Calculations on hexagonal Tl₃AsO₄ (thallium(I) arsenate) in P6₃ with DD-r²SCANH with spin-orbit coupling yield a calculated E_gap of 3.8 eV.
With HSE06 hybrid DFT, we obtain for NaBa7Nb4V4O24 in Cm a calculated E_gap of 2.0 eV.
With r²SCAN+D4, we obtain for rhombohedral Al₂Te₃ (aluminum telluride) in R3̄m a calculated E_gap of 0.0 eV. In the lab, Al2Te3 (phase not stated) shows a band gap of 2.4 eV.
Calculations on orthorhombic MgB₂C₂ in Pnnm with HSE06 hybrid DFT yield a calculated E_gap of 2.2 eV.
Calculations on α-strontium aluminate with DD-RSH-CAM with spin-orbit coupling yield a calculated E_gap of 8.4 eV. When SrAl2O4 (P21) is measured, the optical gap is 6.5 eV (onset of fundamental absorption in VUV spectra).
With r²SCAN+rVV10, we obtain for tetragonal Tm₄GaS₃ in I4/mmm (remark: 4f levels left out) a calculated E_gap of 0.0 eV.
With HSE06 hybrid DFT, we obtain for La5O2NS4 in C2/m a calculated E_gap of 2.3 eV.
Calculations on monoclinic SrGeSe₂ in P2₁/c with HSE06+D3 yield a calculated E_gap of 2.2 eV.
With HSE06 hybrid DFT, we obtain for hexagonal ZrCl₂ (zirconium dichloride) in P6₃/mmc a calculated E_gap of 1.4 eV.
With r²SCAN+rVV10, we obtain for paraelectric lithium niobate a calculated E_gap of 3.0 eV. Measurements on LiNbO3 (R3c) find an optical gap of 3.8 eV (single crystal, approximate, absorption edge at 330 nm).
With r²SCANh, we obtain for Lu12Sb3PO28 in C2/m a calculated E_gap of 4.6 eV.
Calculations on Be31NiO32 in Fmm2 with HSE06 hybrid DFT yield a calculated E_gap of 4.6 eV.